Computed values

| formula | symmetry | system | theory | remark | result | lab value |
|---|---|---|---|---|---|---|
| ZnSiO₃ | #30 | - | HISS | - | calculated band gap Eg 6.0 eV | - |
| Ta10Ge7 | P-31m | Zn substituting for Ge (6-fold site), 1 in 14 | r²SCAN | - | substitution energy 0.7 eV | - |
| Sc3HfO6 | P21/m | - | r²SCAN | - | B0 204 GPa | - |
| LuCuO₂(112̄0) | #166 | 6.8 Å slab | r²SCAN+rVV10 | - | E_vac − E_VBM 4.2 eV | - |
| CaLaAsSe | R3m | - | optB88-vdW | doubtful: it includes the strain energy of another functional's geometry | E_form -1.8 eV atom⁻¹ | - |
| HfTi₂VO₈ | #8 | - | r²SCANh | - | calculated HOMO-LUMO gap 1.981 eV; maximum spin magnetic moment on a single atom 0.816 μ_B | - |
| Sn2TiO4 | P42/mbc | As substituting for O (next to 1 Sn and 2 Ti), 1 in 16 | ωB97X | doubtful: a hybrid seldom loses a moment, so this one has probably kept a false state from its start | calculated largest energy gap near the Fermi level 1.441 eV; calculated HOMO-LUMO gap 0.000 eV; total magnetization of the cell 0.000 μ_B; maximum spin magnetic moment on a single atom 0.000 μ_B | Sn2TiO4 (P42/mbc): optical gap = 1.5 eV (roughly, the onset of the photovoltage, at an unstated temperature, by surface photovoltage spectroscopy, on a powder) |
| Sc₂Ni₁₂P₇ | #174 | tantalum-on-scandium substitution (Ta(Sc)) (15-fold site), 1 of 4 replaced | PET-OMat-S (machine-learned potential) | - | substitution energy 2.1 eV | - |
| Cd₃SSeTe | #186 | - | mBEEF | doubtful: it includes the strain energy of another functional's geometry | E_form -0.6 eV atom⁻¹ | - |
| SrAg₂SiTe₃Se | #1 | - | GGA-PBEsol | - | E_form -0.5 eV atom⁻¹ | - |
| HfTa4Nb2C7 | C2/m | - | PBEsol+DMFT | - | largest local d moment surviving at long times in the paramagnet 0.067 μ_B; max. instantaneous d moment 1.658 μ_B | - |
| Co | - | thin film exposing the (0001) face, about 10 Å thick, with rhodium in place of the outermost cobalt | GGA-PBEsol | - | net spin moment 1.2 μB per atom | - |